Simulation summary

- Rb$_3$K$_2$LiSb$_2$ [R$\bar{3}$m, rhombohedral]: GW (G0W0@HSE06) computed E$_g$ (direct) 1.851 eV
- Sr$_6$AlGaO$_2$ [P4/mmm, tetragonal], P4/mmm-type order, 33% pairs of dissimilar atoms: HSE computed bandgap energy 0.00 eV
- Au2Ni2In2BiSb [Pm]: r²SCAN density ρ 10.80 g/cc, ⟨d$_{NN}$⟩ 2.643 angstrom, a-axis length 5.294 angstrom, cell length b 4.149 angstrom, lattice constant c 7.504 angstrom, interaxial angle β in the conventional cell 91.83 degrees
- LaCoGe [P4/nmm, tetragonal], -2.25% equibiaxial strain in (001): mBEEF net spin moment 0.09 μB/atom
- Mg$_2$Hg$_2$Zn$_3$CuS$_8$ [Pm, monoclinic]: PBEsol+DMFT largest local d moment surviving at long times in the paramagnet 0.064 μ_B, largest instantaneous d-shell moment m$_{inst}$ 0.409 μ_B, quasiparticle mass enhancement 1.022
- Ir$_5$Cu [P4/mmm, tetragonal]: PET-OMAD-S (machine-learned potential) compression modulus 306 GPa
- delafossite AgAlO2 [R-3m], -2.4% uniaxial strain along [1-100]: HSE computed bandgap energy 2.82 eV [measured: unstrained AgAlO2 (3-layer polytype, R-3m): band gap 3.2 eV (powder, diffuse reflectance)]
- A15 Nb3Si [Pm-3n], +1.6% uniaxial strain along [001]: r²SCAN mean atomic volume 16.6 A^3/atom [measured: unstrained Nb3Si (Pm-3m): volume 18.79 Å³/atom (diffraction)]